Calculated properties

According to DFT (PBEsol), CsPdO$_6$Br [P312] has a cell volume per atom of 16.4 A^3/atom.
According to DFT (PBEsol), K$_3$NaNb$_4$O$_{12}$ [Im$\bar{3}$m] (-1.2% (111) biaxial strain) has a cell volume per atom of 12.4 A^3/atom.
According to CHGNet 0.3.0 (machine-learned potential), Ti$_3$Si$_5$Ge [C2] (uniaxial strain ε = -1.5% along [100]) has a cell volume per atom of 14.5 A^3/atom.
According to PET-OMAD-S (machine-learned potential), LiNaAl$_2$Se$_4$ [Amm2] has a cell volume per atom of 24.8 A^3/atom.
At the DFT (r2SCAN) level, PbMnZnF$_6$ [P312] shows a cell volume per atom of 14.9 A^3/atom.
According to DFT (PBEsol), MoRuCo [P63/mmc] (+0.75% uniaxial strain along [1-100]) has a cell volume per atom of 12.9 A^3/atom.
At the SCAN+rVV10 level, In2Au4SbP [I4/mmm] shows a cell volume per atom of 20.8 A^3/atom.
According to MACE-MPA-0 (machine-learned potential), Mg$_2$VPN$_4$ [Fmm2] has a cell volume per atom of 11.5 A^3/atom.
According to PET-MAD-S 1.6 (machine-learned potential), InGaO$_3$ [P6$_1$] (uniaxial strain ε = -3% along [0001]) has a cell volume per atom of 15.6 A^3/atom. As measured, unstrained InGaO3 (P63/mmc) has a volume of 11.42 Å³/atom (diffraction).
According to DFT (PBEsol), SnV$_2$O$_6$ [C2/c] has a cell volume per atom of 11.2 A^3/atom.
According to OFR2, WRuCu [I4mm] has a cell volume per atom of 13.6 A^3/atom.
According to DFT (PBEsol), MnPt4Li3 [Pmmm] has a cell volume per atom of 13.4 A^3/atom.